Relaxed structures from a DFT study of P on N's site in Si3N4 (P63/m); 6h N site, P relaxed off the site

They can include metastable forms, forms that only their symmetry keeps from distorting, and reference structures, such as a clean host or a free molecule. Many lattices were held, and may come from another functional.

A supercell with the defect (47 N, 1 P and 36 Si atoms, charge -2), relaxed in r2SCAN:
84
Lattice="3.8027 -6.5864 5.8111 -7.6053 0 5.8111 -3.8027 -6.5864 -5.8111" pbc="T T T"
N -6.185 -6.353 -2.256
N -2.808 -8.692 -2.187
N -2.414 -4.607 -2.075
Si -3.984 -3.859 -2.049
N -1.148 -10.79 -1.021
N -8.866 -6.847 -0.799
Si -6.218 -5.441 -0.79
Si -3.618 -9.25 -0.747
N -5.188 -8.519 -0.749
N -1.406 -6.773 -0.716
Si -1.567 -5.054 -0.667
N -1.371 -2.009 -0.724
N -4.81 -4.443 -0.641
Si -0.892 -10.419 0.726
N -7.588 -8.792 0.692
N -0.137 -8.772 0.742
N -2.827 -8.717 0.725
Si -6.015 -8.088 0.707
Si -8.948 -7.717 0.718
Si -1.429 -7.681 0.746
N -6.215 -6.37 0.71
N -3.832 -2.271 0.742
Si -2.241 -1.591 0.723
N -2.409 -4.622 0.778
Si -4.019 -3.971 0.78
Si -2.362 -11.884 1.981
N -3.85 -10.963 2.153
Si -3.618 -9.267 2.185
N -5.182 -8.525 2.17
N -8.859 -6.827 2.228
N -1.428 -6.768 2.21
Si -6.253 -5.445 2.178
Si 1.413 -5.439 2.219
Si -1.557 -5.046 2.216
N -4.833 -4.458 2.21
N -7.624 -4.386 2.201
N 0.032 -4.379 2.188
Si -7.439 -2.666 2.179
Si 0.227 -2.657 2.174
N -1.377 -2.016 2.167
Si -9.199 -5.114 2.297
N -1.147 -10.782 2.477
N -6.234 -11.245 3.519
Si -7.783 -10.479 3.505
N -7.57 -8.775 3.589
N -2.843 -8.707 3.647
Si -6.01 -8.097 3.63
Si -1.396 -7.741 3.647
N -6.192 -6.379 3.648
N -2.43 -4.632 3.637
Si -4.005 -3.935 3.624
N -6.596 -2.168 3.619
N -3.78 -2.233 3.583
Si -2.209 -1.47 3.594
Si -5.149 -1.195 3.587
N 0.012 -8.73 3.72
Si 1.591 -8.041 3.667
Si -8.952 -7.763 3.656
N 1.445 -6.338 3.683
Si -5.379 -11.715 4.948
N -3.81 -10.978 5.054
Si -3.632 -9.262 5.089
N -5.237 -8.595 5.107
N -1.436 -6.803 5.094
Si -6.217 -5.451 5.111
Si -1.587 -5.08 5.074
N -7.579 -4.387 5.12
N -4.825 -4.42 5.057
N -0.047 -4.365 5.069
Si -7.381 -2.664 5.089
Si 1.434 -5.296 5.263
P -6.792 -11.728 6.527
N -2.816 -8.77 6.539
Si -1.378 -7.778 6.522
N 1.309 -6.513 6.524
N -2.444 -4.639 6.493
Si -4.004 -3.912 6.48
N -6.561 -2.148 6.532
Si -6.129 -8.168 6.555
N -6.216 -6.412 6.557
Si -1.585 -5.1 7.917
N -4.813 -4.403 7.888
N -5.236 -8.581 7.999
N -1.415 -6.826 7.956

A supercell with the defect (119 N, 1 P and 90 Si atoms, charge -2), relaxed in r2SCAN:
210
Lattice="0 -13.1728 0 -11.408 -6.5864 0 0 0 -14.5277" pbc="T T T"
P -10.61 -18.322 -13.801
N -6.619 -15.359 -13.801
Si -9.938 -14.758 -13.801
Si -5.194 -14.347 -13.801
N -2.507 -13.093 -13.801
N -10.028 -12.995 -13.801
N -6.267 -11.232 -13.801
Si -7.823 -10.503 -13.801
Si -0.905 -10.412 -13.801
N -7.604 -8.796 -13.801
N -0.147 -8.759 -13.801
N -10.378 -8.739 -13.801
N -2.837 -8.705 -13.801
Si -6.024 -8.105 -13.801
Si -8.963 -7.721 -13.801
Si -1.442 -7.665 -13.801
N -6.202 -6.378 -13.801
N -2.435 -4.614 -13.801
Si -4.04 -3.954 -13.801
N -3.848 -2.258 -13.801
Si -2.252 -1.583 -13.801
Si -2.379 -11.877 -12.535
Si -7.433 -15.85 -12.352
N -9.037 -15.175 -12.355
N -5.248 -13.393 -12.356
Si -10.033 -12.024 -12.359
Si -5.407 -11.666 -12.356
N -11.402 -10.966 -12.352
Si -11.198 -9.243 -12.351
N -7.622 -17.568 -12.325
N -8.634 -11.001 -12.348
N -3.865 -10.953 -12.343
Si -3.618 -9.259 -12.337
N -5.198 -8.54 -12.343
N -8.859 -6.843 -12.286
N -1.436 -6.751 -12.329
Si -6.243 -5.444 -12.339
Si -1.593 -5.033 -12.341
N -4.829 -4.44 -12.335
N -1.391 -2.009 -12.348
Si -9.198 -18.298 -12.23
N -1.153 -10.781 -12.054
N -3.808 -15.358 -10.899
N -6.605 -15.348 -10.903
Si -9.815 -14.674 -10.885
Si -5.192 -14.326 -10.905
N -9.984 -12.951 -10.895
N -2.387 -12.927 -10.948
N -6.244 -11.239 -10.892
Si -7.813 -10.53 -10.891
N -10.388 -8.751 -10.891
N -7.587 -8.825 -10.851
N -2.824 -8.695 -10.885
Si -6.014 -8.114 -10.885
Si -8.95 -7.779 -10.866
Si -1.393 -7.724 -10.889
N -6.193 -6.388 -10.877
N -2.429 -4.596 -10.886
Si -4.013 -3.898 -10.898
Si -2.219 -1.457 -10.919
N -10.02 -17.791 -10.789
N -11.396 -15.313 -10.814
Si -0.183 -10.447 -10.775
Si -2.397 -12.009 -9.492
Si -5.377 -11.654 -9.451
N -1.382 -1.949 -9.453
Si -9.174 -18.256 -9.388
Si -7.389 -15.849 -9.441
N -8.963 -15.127 -9.435
N -5.217 -13.381 -9.445
Si -10.033 -12.009 -9.442
N -8.626 -11.005 -9.432
N -3.793 -10.967 -9.444
N -1.005 -10.984 -9.354
Si -3.588 -9.254 -9.442
Si -11.213 -9.243 -9.448
N -5.181 -8.565 -9.432
N -8.986 -6.809 -9.418
N -1.41 -6.774 -9.43
Si -6.207 -5.434 -9.435
Si -1.594 -5.055 -9.44
N -7.587 -4.396 -9.414
N -4.813 -4.405 -9.439
N -0.003 -4.378 -9.442
N -10.01 -17.785 -7.957
N -11.394 -15.363 -7.963
N -3.797 -15.361 -7.988
N -6.574 -15.35 -7.99
Si -9.807 -14.685 -7.987
Si -5.177 -14.322 -7.993
N -10.005 -12.961 -7.989
N -2.402 -12.954 -8.001
N -6.221 -11.208 -7.992
Si -7.805 -10.51 -7.989
Si -0.194 -10.498 -7.953
N -10.394 -8.76 -7.988
N -7.6 -8.794 -7.974
N -2.781 -8.747 -7.987
Si -6.01 -8.115 -7.986
Si -8.98 -7.758 -7.98
Si -1.372 -7.736 -7.988
N -6.176 -6.387 -7.984
N -2.424 -4.604 -7.985
Si -4.005 -3.9 -7.99
Si -2.21 -1.496 -7.999
Si -9.168 -18.248 -6.537
Si -7.38 -15.847 -6.537
N -8.958 -15.128 -6.537
N -5.21 -13.376 -6.537
Si -10.028 -12.013 -6.537
Si -2.418 -12.018 -6.537
Si -5.383 -11.65 -6.537
N -8.616 -11.008 -6.537
N -3.796 -10.971 -6.537
N -1.015 -11.001 -6.537
Si -11.208 -9.252 -6.537
Si -3.582 -9.257 -6.537
N -5.173 -8.564 -6.537
N -8.996 -6.801 -6.537
N -1.404 -6.784 -6.537
Si -6.202 -5.434 -6.537
Si -1.59 -5.062 -6.537
N -7.581 -4.394 -6.537
N -4.809 -4.406 -6.537
N 0.001 -4.384 -6.537
N -1.377 -1.954 -6.537
N -10.01 -17.785 -5.118
N -11.394 -15.363 -5.111
N -3.797 -15.361 -5.086
N -6.574 -15.35 -5.085
Si -9.807 -14.685 -5.088
Si -5.177 -14.322 -5.081
N -10.005 -12.961 -5.085
N -2.402 -12.954 -5.074
N -6.221 -11.208 -5.083
Si -7.805 -10.51 -5.085
Si -0.194 -10.498 -5.122
N -10.394 -8.76 -5.086
N -7.6 -8.794 -5.1
N -2.781 -8.747 -5.088
Si -6.01 -8.115 -5.089
Si -8.98 -7.758 -5.095
Si -1.372 -7.736 -5.086
N -6.176 -6.387 -5.091
N -2.424 -4.604 -5.089
Si -4.005 -3.9 -5.084
Si -2.21 -1.496 -5.076
Si -9.174 -18.256 -3.686
N -1.005 -10.984 -3.72
N -8.986 -6.809 -3.657
N -7.587 -4.396 -3.661
Si -7.389 -15.849 -3.634
N -8.963 -15.127 -3.639
N -5.217 -13.381 -3.63
Si -10.033 -12.009 -3.633
Si -2.397 -12.009 -3.582
Si -5.377 -11.654 -3.624
N -8.626 -11.005 -3.642
N -3.793 -10.967 -3.631
Si -3.588 -9.254 -3.633
Si -11.213 -9.243 -3.627
N -5.181 -8.565 -3.643
N -1.41 -6.774 -3.644
Si -6.207 -5.434 -3.64
Si -1.594 -5.055 -3.634
N -4.813 -4.405 -3.636
N -0.003 -4.378 -3.633
N -1.382 -1.949 -3.622
N -10.02 -17.791 -2.286
N -11.396 -15.313 -2.261
Si -0.183 -10.447 -2.3
N -3.808 -15.358 -2.175
N -6.605 -15.348 -2.172
Si -9.815 -14.674 -2.189
Si -5.192 -14.326 -2.169
N -9.984 -12.951 -2.18
N -6.244 -11.239 -2.183
Si -7.813 -10.53 -2.183
N -10.388 -8.751 -2.183
N -7.588 -8.825 -2.223
N -2.824 -8.695 -2.189
Si -6.014 -8.114 -2.189
Si -8.95 -7.779 -2.209
Si -1.393 -7.724 -2.185
N -6.193 -6.388 -2.197
N -2.429 -4.596 -2.189
Si -4.013 -3.898 -2.177
Si -2.219 -1.457 -2.155
N -2.387 -12.927 -2.126
N -1.153 -10.781 -1.021
Si -9.198 -18.298 -0.845
N -8.859 -6.843 -0.788
N -7.622 -17.568 -0.749
Si -7.433 -15.85 -0.722
N -9.037 -15.175 -0.719
N -5.248 -13.393 -0.719
Si -10.033 -12.024 -0.716
Si -5.407 -11.666 -0.718
N -11.402 -10.966 -0.722
N -8.634 -11.001 -0.726
N -3.865 -10.953 -0.731
Si -3.618 -9.259 -0.738
Si -11.198 -9.243 -0.723
N -5.198 -8.54 -0.731
N -1.436 -6.751 -0.745
Si -6.243 -5.444 -0.736
Si -1.593 -5.033 -0.734
N -4.829 -4.44 -0.739
N -1.391 -2.009 -0.727
Si -2.379 -11.877 -0.54

A supercell with the defect (47 N, 1 P and 36 Si atoms, charge -2), relaxed in HSE06:
84
Lattice="3.7991 -6.5802 5.8041 -7.5982 0 5.8041 -3.7991 -6.5802 -5.8041" pbc="T T T"
N -6.181 -6.341 -2.252
N -2.805 -8.676 -2.183
N -2.414 -4.593 -2.069
Si -3.983 -3.847 -2.044
N -1.15 -10.772 -1.017
N -8.86 -6.829 -0.796
Si -6.216 -5.429 -0.787
Si -3.61 -9.237 -0.743
N -5.18 -8.505 -0.745
N -1.405 -6.757 -0.713
Si -1.567 -5.039 -0.663
N -1.369 -2.002 -0.721
N -4.808 -4.432 -0.639
Si -0.9 -10.399 0.728
N -7.583 -8.773 0.694
N -0.137 -8.758 0.743
N -2.819 -8.705 0.726
Si -6.009 -8.075 0.709
Si -8.942 -7.697 0.719
Si -1.425 -7.665 0.747
N -6.211 -6.358 0.71
N -3.829 -2.261 0.743
Si -2.239 -1.585 0.724
N -2.409 -4.609 0.78
Si -4.019 -3.958 0.781
Si -2.362 -11.869 1.983
N -3.847 -10.948 2.152
Si -3.61 -9.254 2.185
N -5.175 -8.51 2.169
N -8.852 -6.809 2.228
N -1.428 -6.752 2.21
Si -6.251 -5.434 2.177
Si 1.409 -5.428 2.219
Si -1.557 -5.031 2.215
N -7.618 -4.373 2.201
N -4.832 -4.446 2.209
N 0.031 -4.367 2.187
Si -7.431 -2.656 2.179
Si 0.228 -2.647 2.174
N -1.376 -2.008 2.167
Si -9.192 -5.098 2.297
N -1.149 -10.764 2.475
N -6.23 -11.225 3.517
Si -7.778 -10.46 3.503
N -7.563 -8.759 3.586
N -2.84 -8.691 3.645
Si -6.003 -8.084 3.627
Si -1.395 -7.725 3.645
N -6.187 -6.366 3.646
N -2.431 -4.619 3.635
Si -4.004 -3.923 3.622
N -6.589 -2.158 3.617
N -3.777 -2.223 3.581
Si -2.207 -1.464 3.593
Si -5.144 -1.184 3.585
N 0.011 -8.714 3.718
Si 1.589 -8.027 3.664
Si -8.943 -7.746 3.654
N 1.443 -6.325 3.681
Si -5.375 -11.692 4.944
N -3.808 -10.959 5.05
Si -3.628 -9.245 5.085
N -5.231 -8.579 5.103
N -1.438 -6.788 5.09
Si -6.214 -5.439 5.107
Si -1.587 -5.066 5.07
N -7.573 -4.375 5.116
N -4.824 -4.409 5.054
N -0.048 -4.355 5.065
Si -7.373 -2.655 5.085
Si 1.431 -5.287 5.256
P -6.793 -11.714 6.521
N -2.813 -8.753 6.533
Si -6.124 -8.154 6.549
Si -1.377 -7.762 6.516
N 1.31 -6.5 6.518
N -2.445 -4.625 6.487
Si -4.004 -3.898 6.475
N -6.555 -2.137 6.527
N -6.213 -6.4 6.552
N -1.416 -6.811 7.948
Si -1.585 -5.086 7.908
N -4.811 -4.392 7.88
N -5.231 -8.566 7.991

A supercell with the defect (47 N, 1 P and 36 Si atoms, charge -2), relaxed in PBEsol:
84
Lattice="3.8129 -6.6042 5.8211 -7.6259 0 5.8211 -3.8129 -6.6042 -5.8211" pbc="T T T"
N -6.201 -6.371 -2.264
N -2.807 -8.697 -2.193
N -2.434 -4.604 -2.081
N -1.178 -10.791 -1.024
N -8.881 -6.842 -0.798
Si -6.248 -5.458 -0.79
Si -3.607 -9.276 -0.749
N -5.187 -8.542 -0.747
N -1.405 -6.772 -0.716
Si -1.578 -5.047 -0.669
N -1.368 -2.02 -0.724
N -4.837 -4.452 -0.64
Si -0.922 -10.426 0.73
N -7.609 -8.803 0.695
N -0.129 -8.794 0.745
N -2.807 -8.748 0.728
Si -6.024 -8.114 0.711
Si -8.966 -7.714 0.721
Si -1.416 -7.685 0.749
N -6.236 -6.39 0.711
N -3.845 -2.275 0.746
Si -2.245 -1.607 0.726
N -2.424 -4.62 0.781
Si -4.045 -3.978 0.786
Si -2.375 -11.927 1.993
N -3.86 -10.993 2.16
Si -3.607 -9.295 2.194
N -5.181 -8.548 2.174
N -8.872 -6.82 2.232
N -1.427 -6.768 2.216
Si -6.287 -5.463 2.183
Si 1.411 -5.454 2.226
Si -1.564 -5.039 2.222
N -4.864 -4.465 2.218
N -7.652 -4.387 2.205
N 0.034 -4.383 2.193
Si -7.447 -2.666 2.186
Si 0.241 -2.657 2.178
N -1.375 -2.027 2.173
Si -9.241 -5.103 2.289
N -1.179 -10.784 2.487
N -6.262 -11.261 3.532
Si -7.815 -10.493 3.51
N -7.587 -8.788 3.594
Si -6.016 -8.121 3.637
N -2.446 -4.63 3.646
Si -4.029 -3.937 3.632
N -6.603 -2.163 3.629
N -3.788 -2.231 3.592
Si -2.208 -1.479 3.604
Si -5.154 -1.18 3.596
N -2.843 -8.716 3.659
N 0.013 -8.743 3.731
Si 1.6 -8.064 3.676
Si -8.967 -7.763 3.663
Si -1.395 -7.745 3.656
N -6.211 -6.398 3.658
N 1.453 -6.352 3.697
Si -0.195 -10.461 3.774
Si -5.408 -11.723 4.973
N -3.825 -10.999 5.068
Si -3.63 -9.28 5.102
N -5.244 -8.62 5.12
N -1.439 -6.804 5.106
Si -6.243 -5.467 5.123
Si -1.597 -5.076 5.087
N -7.601 -4.391 5.13
N -4.852 -4.424 5.068
N -0.046 -4.374 5.079
Si -7.388 -2.667 5.1
Si 1.433 -5.318 5.269
P -6.86 -11.789 6.54
Si -1.373 -7.784 6.536
N 1.308 -6.538 6.537
N -2.46 -4.633 6.508
Si -4.027 -3.908 6.492
N -6.568 -2.142 6.545
N -2.813 -8.782 6.554
Si -6.14 -8.191 6.569
N -6.237 -6.431 6.574
Si -1.596 -5.097 7.935
N -4.838 -4.406 7.902
N -5.243 -8.604 8.016
N -1.418 -6.827 7.972
